crystal, space group, method, result, observed
L1₁-ordered CuPt, -, PET-OMat-S (machine-learned potential), atomic volume 13.9 A^3/atom, -
hcp Ta, -, MS2, "near-Fermi-level density of states (DOS, window half-width ≈ 0.2 eV) 1.229 states/eV per atom; mean Fermi velocity ⟨vF⟩ 5.032 10⁵ m/s", -
B₂NP, P-6m2, vdW-DF2, orientationally averaged effective hole mass (harmonic average) 0.184 m_0, -
petedunnite (CaZnSi2O6), C2/c, rigid-ion Morse (force field), atomic volume 11.1 A^3/atom, volume = 11.18 Å³/atom (diffraction)